DFT results

With r2SCAN, we obtain for orthorhombic NdLuSc2O6 [Pmn2_1] (remark: 4f levels left out) a computed VBM–CBM gap of 5.07 eV.
Calculations on B-Ta2O5 with r²SCANh yield a computed VBM–CBM gap of 4.54 eV. As measured, Ta2O5 (Amm2) has a band gap of 4.0 eV (powder, diffuse reflectance).
Calculations on rhombohedral Cs2In2O3 [R32] with evGW0 yield a computed VBM–CBM gap of 2.89 eV.
With r2SCAN, we obtain for rhombohedral NaIO3 [R3c] a computed VBM–CBM gap of 3.18 eV.
With r²SCANh, we obtain for monoclinic CsMnGaF7 [C2] a computed VBM–CBM gap of 2.82 eV.
Calculations on rhombohedral ordered Sb2Te0.5Se2.5 [R3m] with HSE06 yield a computed VBM–CBM gap of 0.25 eV.
Calculations on orthorhombic CdTa2O6 [Pnma] with HSE06 yield a computed VBM–CBM gap of 5.09 eV.
With HSE06, we obtain for Ca2AsI [R-3m] a computed VBM–CBM gap of 2.18 eV.
With HSE06, we obtain for hexagonal MoPo2 [P6_3/mmc] a computed VBM–CBM gap of 1.03 eV.
Calculations on ε-Cu3Sb with r2SCAN yield a computed VBM–CBM gap of 0.00 eV.
Calculations on cubic Ba2InSbO6 [Fm-3m] with HSE06 yield a computed VBM–CBM gap of 2.71 eV.
With DD-r²SCANH with spin-orbit coupling, we obtain for orthorhombic CdZn2O3 [Imm2] a computed VBM–CBM gap of 2.01 eV.
Calculations on monoclinic Rb2ZnSnTe4 [C2/c] with HSE06 yield a computed VBM–CBM gap of 1.36 eV.
Calculations on rhombohedral Pb3As4O9 [R3] with HSE06 yield a computed VBM–CBM gap of 3.89 eV.
Calculations on monoclinic GaAlO3 [C2/m] with HSE06 yield a computed VBM–CBM gap of 5.14 eV. Measurements on GaAlO3 (alloy, R-3c) find a band gap of 6.45 eV (film, XPS energy-loss onset).
With HSE06, we obtain for cubic ordered Cd0.5Zn0.5Al2O4 [F-43m] a computed VBM–CBM gap of 5.06 eV.
With G0W0 with spin-orbit coupling, we obtain for hexagonal Tl2Si2O5 [P6_3/mmc] a computed VBM–CBM gap of 5.40 eV.
With HSE06, we obtain for α-Zn3P2 a computed VBM–CBM gap of 1.17 eV. As measured, Zn3P2 (P42/nmc) has a band gap of 1.5 eV (300 K, direct).
Calculations on tetragonal MgGa2SiAs4 [I-42m] with DD-RSH-CAM with spin-orbit coupling yield a computed VBM–CBM gap of 1.69 eV.
Calculations on monoclinic Ba6Sn2NCl [P2_1/c] with HSEsol yield a computed VBM–CBM gap of 0.79 eV.
With r2SCAN, we obtain for orthorhombic MoRuB4 [Pmmn] a computed VBM–CBM gap of 0.00 eV.
With DD-r²SCANH with spin-orbit coupling, we obtain for BaSn2F6·H2O [P-1] a computed VBM–CBM gap of 6.90 eV.
Calculations on orthorhombic K2MgTe2 [Ibam] with r²SCAN+rVV10 yield a computed VBM–CBM gap of 2.96 eV.
With an optimally tuned hybrid with spin-orbit coupling, we obtain for tetragonal Y3InN4 [I4/mmm] a computed VBM–CBM gap of 1.74 eV.
Calculations on orthorhombic Sr2Si [Pnma] with HSE06 yield a computed VBM–CBM gap of 0.82 eV.
Calculations on orthorhombic InS with HSE06 yield a computed VBM–CBM gap of 1.85 eV. Measurements on it find a band gap of 2.07 eV (orthorhombic, 4.2 K).
With r2SCAN, we obtain for cubic NiGeSe [P2_13] a computed VBM–CBM gap of 0.00 eV.
With DD-RSH-CAM with spin-orbit coupling, we obtain for tetragonal ordered Hg0.75Zn0.25Au2O4 [P-4] a computed VBM–CBM gap of 2.88 eV.
With HSE06, we obtain for monoclinic Zn2Pt2SnO8 [Pm] a computed VBM–CBM gap of 2.42 eV.
Calculations on In3Ga4AlSe12S8 [P1] with DD-RSH-CAM with spin-orbit coupling yield a computed VBM–CBM gap of 2.57 eV.
Calculations on monoclinic Ga2Se3 with HSE06 yield a computed VBM–CBM gap of 2.14 eV. In the lab, it shows a band gap of 1.98 eV (β, 300 K, electrical).
With HSE06, we obtain for rhombohedral Na6LaBi3 [R-3m] a computed VBM–CBM gap of 0.70 eV.